Relaxed structures from a DFT study of Ir on Ta's site in Ta3N5 (Cmcm)

They can include metastable forms and reference structures, such as a clean host or a free molecule. Learned potentials proposed many of the starting structures, and made any amorphous part.

A periodic cell (IrN100Ta59, charge +4, atomic moments summing to 1.6 μB), relaxed in r2SCAN with forces of up to 0.10 eV/Å left:
160
Lattice="5.8084 -5.1308 10.2984 5.8084 -5.1308 -10.2984 13.553 5.1308 0" pbc="T T T"
Ta 15.486 -1.375 -9.692
N 13.544 -1.959 -9.542
N 5.804 -4.663 -9.052
Ta 9.659 -3.108 -7.707
Ta 13.515 -3.127 -7.735
N 15.463 -2.458 -7.742
N 11.588 -2.427 -7.734
N 13.551 -4.665 -6.386
N 9.704 -4.647 -6.373
N 15.545 0.469 -6.354
N 5.86 -4.652 -6.287
N 21.319 -1.933 -5.953
Ta 19.363 -1.462 -6.038
N 9.654 -1.959 -5.904
N 13.519 -1.989 -5.939
N 17.395 -1.936 -5.942
Ta 9.696 -6.495 -5.765
N 5.761 -2.022 -5.85
Ta 11.595 -1.359 -5.782
Ta 15.441 -1.393 -5.785
Ta 7.729 -1.335 -5.794
Ta 9.725 -3.772 -4.532
Ta 13.548 -3.776 -4.543
Ir 5.966 -3.747 -4.508
Ta 17.428 -3.694 -4.527
Ta 15.283 1.331 -4.491
N 7.765 -3.16 -4.408
N 11.619 -3.155 -4.404
N 15.493 -3.18 -4.405
N 19.356 -2.84 -4.397
N 13.476 1.92 -4.393
N 17.499 0.782 -4.076
N 9.699 -5.619 -3.93
N 13.546 -5.623 -3.929
N 7.734 -0.47 -3.948
N 11.559 -0.479 -3.94
N 15.205 -0.543 -3.939
N 18.29 -0.04 -3.731
N 15.579 2.451 -2.725
N 11.609 -7.851 -2.58
Ta 9.674 -7.15 -2.572
Ta 13.545 -7.147 -2.581
N 9.663 -2.679 -2.602
N 13.53 -2.735 -2.582
N 17.387 -2.734 -2.556
N 21.282 -2.678 -2.553
N 5.76 -2.634 -2.641
Ta 7.728 -1.963 -2.572
Ta 11.603 -2.002 -2.587
Ta 15.435 -2.032 -2.579
N 11.614 2.489 -2.586
Ta 13.548 3.139 -2.578
Ta 3.898 -1.83 -2.464
Ta 19.321 -2.081 -2.391
N 19.379 -0.473 -1.285
N 9.666 -5.608 -1.238
N 13.529 -5.613 -1.225
N 17.376 -5.603 -1.218
N 21.31 -5.597 -1.22
N 7.731 -0.459 -1.243
N 11.639 -0.462 -1.249
N 15.544 -0.487 -1.246
N 3.882 -0.438 -1.19
N 9.688 -8.29 -0.76
N 13.546 -8.28 -0.761
N 19.346 -3.185 -0.765
N 3.874 -3.136 -0.753
N 7.719 -3.143 -0.797
N 11.591 -3.141 -0.775
N 9.68 1.985 -0.782
N 13.591 1.981 -0.812
N 15.453 -3.155 -0.74
Ta 11.62 1.389 -0.651
Ta 11.628 -8.87 -0.611
Ta 13.514 -3.762 -0.624
Ta 17.355 -3.774 -0.6
Ta 21.339 -3.761 -0.598
Ta 5.805 -3.737 -0.622
Ta 9.661 -3.747 -0.646
Ta 7.735 1.401 -0.631
Ta 15.521 1.351 -0.624
Ta 9.671 -6.473 0.6
Ta 13.527 -6.477 0.618
Ta 17.419 -6.491 0.63
Ta 11.613 -1.354 0.595
Ta 15.488 -1.383 0.613
Ta 7.733 -1.349 0.603
Ta 13.557 3.764 0.567
N 5.806 -1.984 0.747
N 9.667 -1.951 0.728
Ta 3.868 -1.366 0.674
Ta 19.37 -1.374 0.663
N 11.627 3.167 0.748
N 11.602 -7.11 0.759
N 15.466 -7.102 0.764
N 13.545 -1.953 0.75
N 17.434 -1.968 0.765
N 21.297 -1.976 0.758
N 15.489 3.168 0.767
N 21.302 -4.653 1.237
N 5.82 -4.65 1.191
N 9.669 -4.623 1.205
N 13.511 -4.634 1.225
N 17.405 -4.642 1.238
N 3.856 0.493 1.238
N 7.713 0.491 1.205
N 11.593 0.498 1.196
N 15.505 0.488 1.198
Ta 9.685 -3.066 2.527
Ta 11.545 1.993 2.546
Ta 11.617 -8.267 2.565
N 9.682 -7.55 2.557
N 13.52 -7.549 2.588
Ta 5.843 -3.12 2.571
Ta 13.53 -3.082 2.562
Ta 17.406 -3.092 2.583
Ta 21.319 -3.145 2.592
N 3.895 -2.448 2.556
N 7.746 -2.405 2.562
N 11.606 -2.386 2.56
N 15.481 -2.407 2.574
N 19.389 -2.415 2.582
Ta 15.547 1.997 2.551
N 13.551 2.695 2.554
N 5.858 -4.662 3.905
N 9.681 -4.608 3.876
N 13.509 -4.629 3.911
N 17.386 -4.631 3.92
N 11.61 0.509 3.925
N 15.464 0.522 3.929
Ta 9.681 -6.408 4.379
N 5.811 -2.003 4.385
N 9.681 -2.014 4.415
N 13.538 -1.953 4.381
N 17.425 -1.933 4.388
N 21.361 -2.051 4.492
Ta 7.748 -1.377 4.529
Ta 19.37 -1.362 4.511
Ta 11.617 -1.335 4.541
Ta 15.47 -1.329 4.534
Ta 5.807 -3.761 5.772
Ta 17.339 -3.765 5.759
Ta 9.677 -3.75 5.791
Ta 13.526 -3.739 5.766
Ta 15.469 1.438 5.774
N 3.851 -3.166 5.908
N 7.741 -3.181 5.914
N 11.602 -3.145 5.916
N 15.455 -3.111 5.905
N 9.689 -5.709 6.275
N 19.353 -0.498 6.349
N 11.677 -0.434 6.373
N 15.408 -0.422 6.372
N 9.673 -2.715 7.717
N 13.538 -2.672 7.721
Ta 11.614 -1.984 7.717
Ta 15.475 -1.973 7.716
N 19.386 -0.469 9.058
N 11.608 -3.135 9.535
Ta 9.679 -3.679 9.728

A periodic cell (IrN100Ta59, charge -1, atomic moments summing to 0.9 μB), relaxed in r2SCAN with forces of up to 0.16 eV/Å left:
160
Lattice="5.8084 -5.1308 10.2984 5.8084 -5.1308 -10.2984 13.553 5.1308 0" pbc="T T T"
Ta 15.491 -1.365 -9.679
N 13.555 -1.968 -9.537
N 5.808 -4.637 -9.068
Ta 9.682 -3.107 -7.725
Ta 13.556 -3.11 -7.725
N 11.621 -2.43 -7.728
N 15.494 -2.428 -7.724
N 5.808 -4.619 -6.422
N 9.68 -4.649 -6.382
N 13.553 -4.649 -6.377
N 15.494 0.481 -6.378
N 9.692 -1.972 -5.914
N 13.555 -1.974 -5.912
N 17.432 -1.962 -5.902
N 21.291 -1.959 -5.902
Ta 9.675 -6.499 -5.772
Ta 7.75 -1.38 -5.762
Ta 11.62 -1.372 -5.763
Ta 15.496 -1.369 -5.768
Ta 19.362 -1.306 -5.706
Ir 5.809 -3.727 -4.591
Ta 9.668 -3.768 -4.53
Ta 13.552 -3.761 -4.532
Ta 17.43 -3.76 -4.527
Ta 15.503 1.362 -4.528
N 3.864 -3.174 -4.392
N 7.756 -3.172 -4.396
N 11.622 -3.158 -4.387
N 15.489 -3.164 -4.388
N 19.362 -3.178 -4.388
N 13.551 1.972 -4.384
N 9.684 -5.62 -3.929
N 13.552 -5.615 -3.925
N 7.774 -0.485 -3.918
N 11.622 -0.483 -3.92
N 15.487 -0.49 -3.925
N 19.366 -0.491 -3.888
N 11.619 -7.833 -2.574
Ta 9.681 -7.151 -2.577
Ta 13.558 -7.15 -2.576
N 5.81 -2.696 -2.569
N 9.685 -2.705 -2.574
N 13.555 -2.706 -2.571
N 17.421 -2.705 -2.571
N 21.302 -2.706 -2.572
Ta 3.889 -2.034 -2.591
Ta 7.736 -2.033 -2.593
Ta 11.62 -2.023 -2.576
Ta 15.495 -2.021 -2.574
Ta 19.365 -1.987 -2.591
N 11.615 2.428 -2.57
N 15.484 2.428 -2.571
Ta 13.559 3.111 -2.571
N 9.678 -5.61 -1.23
N 13.563 -5.61 -1.23
N 17.432 -5.613 -1.227
N 21.298 -5.613 -1.224
N 3.879 -0.485 -1.225
N 7.742 -0.485 -1.225
N 11.62 -0.482 -1.224
N 15.491 -0.481 -1.224
N 19.36 -0.479 -1.202
N 9.678 -8.289 -0.759
N 13.555 -8.291 -0.762
N 3.869 -3.159 -0.755
N 7.749 -3.159 -0.756
N 11.62 -3.159 -0.758
N 15.492 -3.159 -0.755
N 19.361 -3.159 -0.753
N 9.682 1.97 -0.757
N 13.552 1.974 -0.755
Ta 11.615 -8.889 -0.618
Ta 5.808 -3.759 -0.639
Ta 9.681 -3.759 -0.621
Ta 13.556 -3.759 -0.619
Ta 17.433 -3.757 -0.62
Ta 21.289 -3.757 -0.62
Ta 7.746 1.362 -0.619
Ta 11.618 1.369 -0.614
Ta 15.488 1.372 -0.616
Ta 9.681 -6.495 0.613
Ta 13.558 -6.496 0.613
Ta 17.428 -6.497 0.616
Ta 3.875 -1.367 0.614
Ta 7.744 -1.368 0.613
Ta 11.618 -1.365 0.62
Ta 15.488 -1.363 0.62
Ta 19.361 -1.365 0.628
Ta 13.554 3.767 0.629
N 11.619 -7.087 0.742
N 15.493 -7.098 0.757
N 5.809 -1.963 0.763
N 9.682 -1.968 0.763
N 13.553 -1.969 0.764
N 17.423 -1.968 0.766
N 21.298 -1.967 0.763
N 11.617 3.164 0.763
N 15.489 3.165 0.763
N 5.807 -4.646 1.233
N 9.678 -4.645 1.226
N 13.554 -4.646 1.226
N 17.425 -4.648 1.227
N 21.298 -4.646 1.228
N 3.869 0.486 1.226
N 7.745 0.483 1.227
N 11.62 0.484 1.228
N 15.484 0.486 1.228
Ta 11.614 -8.216 2.569
N 9.68 -7.54 2.574
N 13.558 -7.537 2.573
Ta 5.802 -3.112 2.57
Ta 9.677 -3.113 2.577
Ta 13.55 -3.114 2.579
Ta 17.421 -3.114 2.577
Ta 21.293 -3.108 2.576
N 3.87 -2.429 2.575
N 7.746 -2.431 2.575
N 11.618 -2.431 2.576
N 15.488 -2.431 2.577
N 19.36 -2.436 2.58
Ta 11.626 2.027 2.583
Ta 15.475 2.028 2.582
N 13.553 2.697 2.569
N 9.68 -4.651 3.928
N 5.808 -4.65 3.926
N 13.552 -4.65 3.928
N 17.425 -4.649 3.926
N 11.618 0.485 3.925
N 15.487 0.486 3.926
N 11.618 -7.075 4.408
N 5.809 -1.972 4.389
N 9.681 -1.969 4.39
N 13.553 -1.967 4.391
N 17.423 -1.969 4.388
N 21.29 -1.973 4.387
Ta 9.679 -6.509 4.539
Ta 7.742 -1.369 4.53
Ta 11.616 -1.367 4.534
Ta 15.489 -1.366 4.534
Ta 19.361 -1.371 4.538
Ta 5.807 -3.763 5.765
Ta 9.68 -3.767 5.767
Ta 13.559 -3.768 5.767
Ta 17.431 -3.762 5.769
Ta 15.485 1.371 5.771
N 3.874 -3.164 5.909
N 7.745 -3.162 5.91
N 11.619 -3.169 5.912
N 15.491 -3.16 5.912
N 9.659 -5.615 6.38
N 11.616 -0.487 6.375
N 15.492 -0.484 6.376
N 19.361 -0.483 6.38
N 9.682 -2.7 7.724
N 13.555 -2.702 7.725
Ta 11.622 -2.02 7.724
Ta 15.494 -2.019 7.727
N 19.362 -0.48 9.079
N 11.619 -3.162 9.538
Ta 9.682 -3.768 9.678

A periodic cell (IrN100Ta59, charge +1, atomic moments summing to 0.8 μB), relaxed in r2SCAN with forces of up to 0.12 eV/Å left:
160
Lattice="5.8084 -5.1308 10.2984 5.8084 -5.1308 -10.2984 13.553 5.1308 0" pbc="T T T"
Ta 15.493 -1.366 -9.682
N 13.554 -1.961 -9.536
N 5.812 -4.644 -9.061
Ta 9.668 -3.102 -7.722
Ta 13.539 -3.107 -7.722
N 11.608 -2.42 -7.724
N 15.484 -2.431 -7.727
N 5.808 -4.639 -6.375
N 9.677 -4.644 -6.379
N 13.548 -4.64 -6.375
N 15.487 0.487 -6.379
N 5.808 -1.998 -5.875
N 9.668 -1.97 -5.901
N 13.543 -1.965 -5.909
N 17.414 -1.949 -5.911
N 21.308 -1.949 -5.912
Ta 19.361 -1.387 -5.892
Ta 9.688 -6.492 -5.765
Ta 7.728 -1.364 -5.772
Ta 11.603 -1.365 -5.768
Ta 15.477 -1.363 -5.767
Ir 5.808 -3.823 -4.459
Ta 9.659 -3.759 -4.538
Ta 13.547 -3.755 -4.532
Ta 17.43 -3.739 -4.528
Ta 15.51 1.37 -4.537
N 3.92 -3.163 -4.406
N 7.696 -3.161 -4.403
N 11.605 -3.167 -4.391
N 15.491 -3.154 -4.386
N 19.362 -3.073 -4.39
N 13.565 1.965 -4.391
N 9.682 -5.607 -3.926
N 13.558 -5.606 -3.924
N 7.764 -0.48 -3.927
N 11.614 -0.478 -3.926
N 15.494 -0.476 -3.925
N 19.36 -0.404 -3.895
N 11.621 -7.828 -2.575
Ta 9.693 -7.144 -2.571
Ta 13.562 -7.14 -2.576
N 5.809 -2.727 -2.611
N 9.663 -2.691 -2.594
N 13.545 -2.687 -2.58
N 17.42 -2.688 -2.567
N 21.302 -2.686 -2.567
Ta 3.876 -1.999 -2.57
Ta 7.749 -1.998 -2.568
Ta 11.612 -2.01 -2.583
Ta 15.483 -2.013 -2.573
N 11.625 2.443 -2.579
N 15.508 2.438 -2.593
Ta 13.562 3.118 -2.583
Ta 19.366 -2.057 -2.488
N 9.681 -5.607 -1.227
N 13.551 -5.604 -1.228
N 17.416 -5.606 -1.225
N 21.311 -5.609 -1.226
N 3.896 -0.473 -1.222
N 7.725 -0.471 -1.222
N 11.616 -0.473 -1.229
N 15.491 -0.477 -1.224
N 19.365 -0.483 -1.237
N 9.687 -8.288 -0.759
N 13.558 -8.283 -0.762
N 3.879 -3.152 -0.762
N 7.737 -3.15 -0.762
N 15.479 -3.156 -0.761
N 19.361 -3.169 -0.758
N 11.605 -3.149 -0.77
N 9.686 1.979 -0.764
N 13.564 1.979 -0.772
Ta 11.627 -8.878 -0.608
Ta 5.809 -3.756 -0.608
Ta 9.673 -3.755 -0.618
Ta 13.539 -3.755 -0.619
Ta 17.4 -3.766 -0.606
Ta 21.323 -3.769 -0.605
Ta 7.745 1.381 -0.617
Ta 11.622 1.377 -0.625
Ta 15.497 1.375 -0.62
Ta 9.686 -6.489 0.621
Ta 13.55 -6.489 0.619
Ta 17.423 -6.495 0.621
Ta 3.876 -1.357 0.62
Ta 7.743 -1.358 0.623
Ta 11.612 -1.36 0.614
Ta 15.484 -1.364 0.62
Ta 19.362 -1.373 0.641
Ta 13.558 3.777 0.594
N 11.617 -7.096 0.756
N 15.487 -7.095 0.759
N 5.809 -1.975 0.764
N 9.677 -1.96 0.759
N 13.548 -1.959 0.757
N 17.423 -1.966 0.761
N 21.3 -1.969 0.759
N 11.626 3.167 0.761
N 15.49 3.168 0.763
N 5.811 -4.652 1.223
N 9.677 -4.637 1.222
N 13.543 -4.636 1.222
N 17.416 -4.641 1.229
N 21.308 -4.643 1.229
N 3.868 0.492 1.228
N 7.74 0.493 1.227
N 11.614 0.494 1.223
N 15.496 0.492 1.226
Ta 11.614 -8.242 2.589
N 9.684 -7.536 2.573
N 13.548 -7.533 2.573
Ta 5.815 -3.11 2.584
Ta 9.683 -3.103 2.577
Ta 13.544 -3.103 2.574
Ta 17.417 -3.103 2.581
Ta 21.303 -3.103 2.58
N 3.878 -2.432 2.573
N 7.747 -2.423 2.576
N 11.616 -2.412 2.575
N 15.486 -2.419 2.576
N 19.364 -2.419 2.572
Ta 11.591 2.019 2.571
Ta 15.514 2.02 2.571
N 13.555 2.728 2.589
N 5.817 -4.645 3.924
N 9.701 -4.639 3.922
N 13.532 -4.639 3.92
N 17.417 -4.641 3.924
N 11.621 0.5 3.927
N 15.486 0.498 3.928
N 5.812 -1.969 4.388
N 9.683 -1.961 4.392
N 13.553 -1.962 4.389
N 17.428 -1.961 4.39
N 21.306 -1.97 4.397
Ta 9.696 -6.497 4.526
Ta 7.748 -1.359 4.534
Ta 11.619 -1.355 4.535
Ta 15.488 -1.358 4.534
Ta 19.37 -1.366 4.534
Ta 5.811 -3.756 5.77
Ta 9.685 -3.756 5.767
Ta 13.557 -3.757 5.765
Ta 17.43 -3.755 5.765
Ta 15.485 1.389 5.768
N 3.869 -3.156 5.913
N 7.746 -3.155 5.91
N 11.621 -3.148 5.91
N 15.492 -3.147 5.907
N 9.667 -5.611 6.37
N 11.641 -0.463 6.377
N 15.468 -0.465 6.377
N 19.363 -0.48 6.374
N 9.685 -2.693 7.723
N 13.557 -2.693 7.723
Ta 11.624 -2.007 7.72
Ta 15.494 -2.01 7.718
N 19.373 -0.471 9.071
N 11.62 -3.146 9.537
Ta 9.686 -3.749 9.682

A periodic cell (IrN100Ta59, charge +3, atomic moments summing to 0.8 μB), relaxed in r2SCAN with forces of up to 0.11 eV/Å left:
160
Lattice="5.8084 -5.1308 10.2984 5.8084 -5.1308 -10.2984 13.553 5.1308 0" pbc="T T T"
Ta 15.495 -1.364 -9.684
N 13.558 -1.948 -9.537
N 5.825 -4.65 -9.051
Ta 9.672 -3.103 -7.701
Ta 13.524 -3.119 -7.734
N 11.602 -2.419 -7.733
N 15.472 -2.447 -7.736
N 13.547 -4.657 -6.378
N 9.699 -4.634 -6.365
N 5.728 -4.623 -6.293
N 15.595 0.474 -6.33
Ta 19.351 -1.443 -6.025
N 9.674 -1.956 -5.909
N 13.527 -1.987 -5.93
N 17.397 -1.937 -5.93
N 21.313 -1.901 -5.941
Ta 11.604 -1.364 -5.766
Ta 15.447 -1.385 -5.768
Ta 7.75 -1.347 -5.752
Ta 9.695 -6.474 -5.749
Ir 5.748 -3.655 -4.566
Ta 13.532 -3.766 -4.534
Ta 9.652 -3.746 -4.517
Ta 17.427 -3.694 -4.516
Ta 15.341 1.335 -4.456
N 15.493 -3.179 -4.392
N 7.735 -3.111 -4.393
N 11.607 -3.148 -4.391
N 19.358 -2.845 -4.398
N 13.522 1.904 -4.379
N 9.666 -5.601 -3.917
N 13.541 -5.614 -3.919
N 11.576 -0.474 -3.925
N 15.195 -0.549 -3.929
N 7.76 -0.443 -3.917
N 17.578 0.623 -3.855
N 18.449 -0.185 -3.623
N 15.597 2.454 -2.704
N 11.611 -7.836 -2.571
Ta 9.673 -7.134 -2.563
Ta 13.551 -7.137 -2.57
N 9.675 -2.676 -2.577
N 13.537 -2.74 -2.568
N 5.752 -2.63 -2.617
Ta 7.727 -1.995 -2.612
Ta 11.604 -2.01 -2.584
Ta 15.436 -2.035 -2.57
N 11.635 2.493 -2.583
Ta 13.568 3.14 -2.569
N 17.393 -2.738 -2.546
N 21.278 -2.658 -2.548
Ta 3.918 -1.828 -2.462
Ta 19.318 -2.042 -2.409
N 9.678 -5.596 -1.225
N 13.54 -5.606 -1.212
N 17.393 -5.594 -1.21
N 21.318 -5.584 -1.212
N 7.731 -0.456 -1.234
N 11.651 -0.461 -1.238
N 15.557 -0.482 -1.233
N 19.407 -0.46 -1.249
N 3.899 -0.432 -1.18
N 9.688 -8.281 -0.754
N 13.553 -8.276 -0.754
N 19.35 -3.157 -0.761
N 7.727 -3.134 -0.788
N 11.602 -3.135 -0.756
N 9.696 1.991 -0.777
N 13.603 1.988 -0.801
N 3.881 -3.127 -0.73
N 15.465 -3.146 -0.724
Ta 11.632 -8.86 -0.605
Ta 13.525 -3.755 -0.606
Ta 17.375 -3.762 -0.593
Ta 5.817 -3.723 -0.6
Ta 9.667 -3.734 -0.63
Ta 21.332 -3.745 -0.589
Ta 7.748 1.395 -0.633
Ta 11.634 1.389 -0.644
Ta 15.534 1.356 -0.61
Ta 9.675 -6.465 0.61
Ta 13.541 -6.473 0.633
Ta 17.434 -6.481 0.639
Ta 11.627 -1.351 0.604
Ta 15.499 -1.375 0.626
Ta 7.743 -1.338 0.594
Ta 13.565 3.779 0.575
N 9.677 -1.943 0.745
Ta 3.877 -1.358 0.683
Ta 19.382 -1.364 0.674
N 11.608 -7.1 0.764
N 15.48 -7.092 0.766
N 5.815 -1.972 0.767
N 17.445 -1.959 0.785
N 21.306 -1.968 0.773
N 13.558 -1.948 0.769
N 11.636 3.175 0.756
N 15.494 3.179 0.783
N 5.823 -4.639 1.215
N 9.672 -4.616 1.22
N 13.524 -4.63 1.241
N 17.421 -4.633 1.249
N 21.305 -4.642 1.247
N 3.867 0.501 1.244
N 7.731 0.5 1.213
N 11.608 0.505 1.205
N 15.508 0.498 1.214
Ta 9.69 -3.06 2.545
Ta 11.627 -8.246 2.572
N 13.537 -7.552 2.589
N 9.688 -7.53 2.568
Ta 5.851 -3.109 2.589
Ta 13.546 -3.081 2.589
Ta 17.423 -3.089 2.6
Ta 21.338 -3.142 2.616
N 3.899 -2.436 2.573
N 7.754 -2.403 2.579
N 11.619 -2.386 2.576
N 15.498 -2.401 2.591
N 19.406 -2.414 2.599
Ta 11.551 2 2.556
Ta 15.551 2.014 2.569
N 13.553 2.715 2.575
N 5.872 -4.657 3.921
N 9.687 -4.603 3.892
N 13.544 -4.617 3.935
N 17.406 -4.629 3.934
N 11.614 0.514 3.931
N 15.482 0.535 3.943
N 11.607 -7.083 4.418
Ta 9.713 -6.407 4.403
N 5.812 -1.991 4.402
N 9.688 -1.997 4.423
N 13.556 -1.925 4.39
N 17.449 -1.929 4.407
N 21.38 -2.052 4.512
Ta 7.751 -1.366 4.537
Ta 19.399 -1.359 4.526
Ta 11.628 -1.33 4.547
Ta 15.491 -1.321 4.545
Ta 5.813 -3.753 5.784
Ta 17.367 -3.763 5.769
Ta 9.687 -3.737 5.799
Ta 13.545 -3.731 5.767
Ta 15.473 1.448 5.787
N 3.854 -3.154 5.919
N 7.746 -3.174 5.925
N 11.616 -3.137 5.922
N 15.478 -3.102 5.915
N 9.696 -5.681 6.297
N 19.367 -0.494 6.362
N 11.682 -0.431 6.381
N 15.425 -0.41 6.383
N 9.681 -2.7 7.725
N 13.555 -2.651 7.732
Ta 11.628 -1.978 7.725
Ta 15.489 -1.967 7.727
N 19.39 -0.462 9.065
N 11.62 -3.129 9.54
Ta 9.69 -3.676 9.732

A periodic cell (IrN100Ta59, charge +6), relaxed in r2SCAN with forces of up to 0.14 eV/Å left:
160
Lattice="5.8084 -5.1308 10.2984 5.8084 -5.1308 -10.2984 13.553 5.1308 0" pbc="T T T"
Ta 15.487 -1.371 -9.687
N 13.54 -1.958 -9.537
N 5.824 -4.666 -9.036
Ta 9.659 -3.11 -7.711
Ta 13.514 -3.125 -7.725
N 15.459 -2.451 -7.739
N 11.58 -2.424 -7.724
N 13.568 -4.661 -6.382
N 9.698 -4.638 -6.366
N 15.532 0.492 -6.352
N 5.822 -4.636 -6.237
N 21.317 -1.912 -5.951
Ta 19.353 -1.504 -6.034
N 9.647 -1.954 -5.882
N 13.523 -1.975 -5.935
N 17.393 -1.918 -5.945
Ta 9.702 -6.499 -5.772
N 5.765 -2.1 -5.801
Ta 15.443 -1.374 -5.787
Ta 7.758 -1.295 -5.836
Ta 11.607 -1.336 -5.794
Ir 6.077 -3.709 -4.555
Ta 9.82 -3.781 -4.529
Ta 13.585 -3.779 -4.543
Ta 17.429 -3.701 -4.523
Ta 15.26 1.351 -4.495
N 7.783 -3.234 -4.409
N 11.653 -3.162 -4.408
N 15.503 -3.159 -4.404
N 19.358 -2.845 -4.406
N 13.461 1.934 -4.397
N 17.503 0.859 -4.101
N 7.703 -0.489 -3.979
N 11.557 -0.476 -3.951
N 9.753 -5.618 -3.928
N 13.564 -5.622 -3.932
N 15.245 -0.518 -3.937
N 18.277 0.03 -3.803
N 5.768 -2.628 -2.685
N 15.572 2.468 -2.726
N 11.613 -7.859 -2.577
Ta 9.682 -7.15 -2.575
Ta 13.55 -7.145 -2.587
N 9.64 -2.663 -2.639
N 13.532 -2.709 -2.587
N 17.393 -2.714 -2.558
N 21.293 -2.687 -2.556
Ta 11.611 -1.981 -2.579
Ta 15.447 -2.014 -2.573
N 11.607 2.492 -2.587
Ta 13.535 3.152 -2.58
Ta 7.729 -1.892 -2.525
Ta 3.884 -1.818 -2.466
Ta 19.334 -2.112 -2.372
N 11.632 -0.452 -1.253
N 19.376 -0.478 -1.313
N 9.644 -5.603 -1.243
N 13.529 -5.604 -1.232
N 17.37 -5.6 -1.217
N 21.31 -5.595 -1.218
N 15.543 -0.471 -1.247
N 3.876 -0.432 -1.191
N 7.742 -0.441 -1.233
N 9.695 -8.285 -0.759
N 13.548 -8.271 -0.762
N 19.35 -3.197 -0.751
N 3.882 -3.13 -0.769
N 7.709 -3.132 -0.801
N 11.575 -3.133 -0.795
N 15.448 -3.149 -0.75
N 9.676 1.995 -0.777
N 13.587 1.99 -0.811
Ta 9.649 -3.743 -0.652
Ta 11.614 1.4 -0.652
Ta 11.632 -8.864 -0.63
Ta 17.347 -3.772 -0.598
Ta 21.35 -3.764 -0.597
Ta 5.802 -3.747 -0.628
Ta 13.507 -3.747 -0.638
Ta 7.732 1.432 -0.61
Ta 15.521 1.366 -0.631
Ta 9.663 -6.465 0.591
Ta 13.53 -6.46 0.6
Ta 17.413 -6.485 0.63
Ta 15.487 -1.373 0.607
Ta 7.727 -1.349 0.63
Ta 11.603 -1.348 0.591
Ta 13.559 3.755 0.564
N 5.801 -1.985 0.744
N 9.66 -1.95 0.724
N 13.538 -1.945 0.735
Ta 3.87 -1.361 0.674
Ta 19.368 -1.377 0.664
N 11.602 -7.103 0.753
N 15.46 -7.097 0.77
N 17.431 -1.962 0.758
N 21.299 -1.971 0.756
N 11.626 3.171 0.752
N 15.49 3.171 0.766
N 5.82 -4.65 1.176
N 9.67 -4.617 1.194
N 13.5 -4.622 1.214
N 17.393 -4.636 1.237
N 21.314 -4.647 1.241
N 3.858 0.498 1.241
N 7.701 0.496 1.21
N 11.58 0.5 1.194
N 15.511 0.495 1.193
Ta 11.615 -8.258 2.505
Ta 9.688 -3.067 2.521
Ta 13.526 -3.065 2.538
Ta 11.535 1.986 2.539
Ta 15.549 1.992 2.546
N 9.691 -7.538 2.562
N 13.509 -7.542 2.595
Ta 5.839 -3.119 2.567
Ta 17.397 -3.082 2.574
Ta 21.316 -3.135 2.581
N 3.894 -2.441 2.558
N 7.747 -2.4 2.554
N 11.602 -2.376 2.554
N 15.473 -2.392 2.565
N 19.385 -2.409 2.577
N 13.549 2.677 2.556
N 5.847 -4.656 3.898
N 9.68 -4.621 3.868
N 13.513 -4.621 3.889
N 17.378 -4.62 3.913
N 11.608 0.514 3.931
N 15.464 0.526 3.93
Ta 9.656 -6.415 4.384
N 5.817 -1.999 4.376
N 9.681 -2.025 4.41
N 13.531 -1.971 4.384
N 17.413 -1.932 4.384
N 21.353 -2.027 4.492
Ta 7.752 -1.379 4.527
Ta 19.351 -1.351 4.506
Ta 11.612 -1.337 4.536
Ta 15.462 -1.327 4.53
Ta 5.808 -3.756 5.765
Ta 17.326 -3.757 5.757
Ta 9.677 -3.749 5.786
Ta 13.517 -3.726 5.774
Ta 15.477 1.436 5.776
N 3.855 -3.153 5.9
N 7.742 -3.178 5.91
N 11.599 -3.139 5.912
N 15.445 -3.109 5.906
N 9.698 -5.709 6.271
N 19.342 -0.49 6.346
N 11.667 -0.432 6.374
N 15.407 -0.419 6.371
N 9.672 -2.719 7.714
N 13.532 -2.681 7.718
Ta 11.607 -1.98 7.717
Ta 15.469 -1.967 7.716
N 19.377 -0.465 9.066
N 11.604 -3.126 9.539
Ta 9.677 -3.672 9.727
